First-principles data

formula	symmetry	system	experiment	functional	result
MgSn2O5	Cmcm	-	-	DFT (PBE)	CBM effective mass 0.26 m_0
tetragonal niobium vanadium carbide (NbVC)	P4/nmm	-	-	DFT (PBEsol)	volume 12 A^3/atom
HfSn2SiO8	P3m1	-	-	r2SCAN meta-GGA	CBM effective mass 0.70 m_0
LiAu2	P-3m1	+3.6% biaxial strain in the (0001) plane	-	SevenNet-l3i5 (machine-learned potential)	strain energy per atom 26.10 meV atom⁻¹; ⟨σ∥⟩ (tension positive) 6.005 GPa
hexagonal europium nickel arsenide (EuNiAs)	P6₃/mmc	-	-	PBE+U	formation energy per atom -0.8 eV atom⁻¹
tetragonal lithium thiophosphate	I4̄2m	-	-	DFT (PBE)	CBM effective mass 1.15 m_0
orthorhombic lead tin selenide (Pb₂SnSe₃)	Cmmm	-	-	DFT (PBEsol)	a 6.065 Å; cell length b 18.12 Å; unit-cell edge length c 6.063 Å; mass density 7.678 g/cm3; mean nearest-neighbour distance 3.001 Å
BaAlSiH	P3m1	-1% biaxial strain in the (0001) plane	unstrained BaAlSiH (P3m1): a = 4.309 Å (powder)	DFT (PBE)	a 4.285 Å; unit-cell edge length c 5.251 Å; mass density 3.845 g/cm3; mean nearest-neighbour distance 2.141 Å; distance from silicon to the closest atom in its first coordination shell 2.510 Å; maximum first-shell Si–neighbour separation r_max 2.510 Å
orthorhombic tridymite (silica)	C222₁	uniaxial [100] strain of +1.6%	-	AM05	strain energy per atom 0.593 meV atom⁻¹; σ_uniaxial (tensile > 0) 0.821 GPa
trigonal BaK₂MgO₈P₂	P3̄m1	(0001) plane strained biaxially by -1%	-	HSE06@PBE	calculated minimum direct energy gap 7.577 eV
trigonal ordered As₂Se₀.₇₅S₀.₂₅	P3m1	-	-	PBE+D3(BJ)	formation energy per atom 0.0 eV atom⁻¹
CdSbSnBr	Pmmn	-	-	SevenNet-l3i5 (machine-learned potential)	volume 30 A^3/atom
LaBiGa2S6	P4/mmm	-	-	DFT (PBEsol)	D(E) averaged from about 0.2 eV below to about 0.2 eV above EF 0.253 states/eV per atom
orthorhombic potassium bismuth ruthenium oxide (KBiRu₂O₆)	Imm2	-	-	r2SCAN meta-GGA	volume 12 A^3/atom
M'-yttrium tantalate	P2/c	-	volume = 12.21 Å³/atom (diffraction)	PET-OMat-S (machine-learned potential)	volume 13 A^3/atom
antiperovskite CErRh₃	-	-	-	DFT-LDA	calculated bandgap energy 0.0 eV
monoclinic ordered In₀.₅Al₀.₅N	C2	-	-	DFT (PBEsol)	hole conductivity effective mass (directional harmonic mean) 0.332 m_0
SnGe	F-43m	at 4 GPa	-	DFT (PBEsol)	bulk modulus 72 GPa
trigonal Fe₂Ni intermetallic	P3̄m1	-	-	MEAM (force field)	volume 12 A^3/atom
orthorhombic titanium tantalum oxide (TiTaO₄)	Cmmm	-	-	r2SCAN meta-GGA	net magnetization 0.1 μB per atom
monoclinic Co₂GeIr₂Si₃	Pm	-	-	DFT (PBEsol)	D(E) averaged from about 0.2 eV below to about 0.2 eV above EF 0.368 states/eV per atom
monoclinic B₃LuO₆	C2	-	-	HSE06 hybrid DFT	calculated minimum direct energy gap 6.926 eV
trigonal Ga₃InSe₂Te₂	P3m1	-	-	PBE+D3(BJ)	hole conductivity effective mass (directional harmonic mean) 0.154 m_0; Voigt–Reuss–Hill shear modulus 16.52 GPa; E_Hill 41.40 GPa; c11 72.98 GPa; c12 19.86 GPa
monoclinic S₆SiZn₄	Cc	constrained to the Cd₄SiS₆ lattice	-	DFT (PBEsol)	mean nearest-neighbour distance 2.295 Å; ⟨d⟩ from the Zn site to its 4 NNs 2.463 Å